Calculated properties

Compound & Space group & Method & Mean atomic volume [A^3/atom] & observed \\
\hline
LiBeBN2 & Cccm & r2SCAN & 9.8 & - \\
NaNdS2 & R-3m & r2SCAN & 24.5 & - \\
Ruddlesden-Popper Ba2SnO4 & I4/mmm & HSE06 & 16.3 & volume 16.17 Å³/atom (diffraction) \\
SiP2 & Pnma & r²SCAN+rVV10 & 16.4 & SiP2 (Pa-3): volume 15.28 Å³/atom (diffraction) \\
Fr3FeCl5 & Cmcm & r²SCAN+U+rVV10 & 32.2 & - \\
Cs2AgNbSe4 & I-4 & r²SCAN+rVV10 & 35.0 & Cs2AgNbSe4 (Fddd): volume 34.89 Å³/atom (diffraction) \\
La2MnAs2Se & Pmmn & r2SCAN & 26.9 & - \\
FeSb & P6_3/mmc & PBEsol & 16.8 & - \\